First-principles data

* tellurium (space group P3121), uniaxial strain ε = -0.5% along [0001]: PBEsol+D3 (remark: doubtful: it relaxed to a cell whose proportions differ from the given one's by over 8%) lowest Γ-point phonon frequency excluding acoustic modes (imaginary reported as negative) 82.99 cm⁻¹
* ilmenite-type MnNiO3 (space group R-3), -1% biaxial strain in the (0001) plane: vdW-DF-cx calculated bandgap energy 0.73 eV; vs experiment: MnNiO3 (rhombohedral, R-3): band gap 2.2 eV (nanostructure, UV-visible absorption)
* Hf3Co3Ni3In2Ga (space group Imm2): r2SCAN DOS within ~0.4 eV of E_F 0.287 states/eV per atom, electron spin polarization in an energy window around E_F 24.53 %, max. atomic spin moment m_s 1.541 μB
* RbCd2BO3Br2 (space group R32): r²SCAN+D3(BJ) cell volume per atom 26.9 Å³ per atom
* Cd3HgS2Te2 (space group P3m1): AM05 heat of formation -0.37 eV atom⁻¹
* SrAs3 (space group C2/m), on the lattice of SrP3: r2SCAN (remark: without LO-TO splitting) highest Γ-point phonon frequency 278 cm⁻¹
* ordered Cs0.5K0.5Li2As0.5P0.5 (space group Pmm2): LDA lowest Γ-point phonon frequency excluding acoustic modes (imaginary reported as negative) 55.26 cm⁻¹
* ordered Mg0.5Cd0.5SiP2 (space group I-4): PBEsol cell volume per atom 20.8 Å³ per atom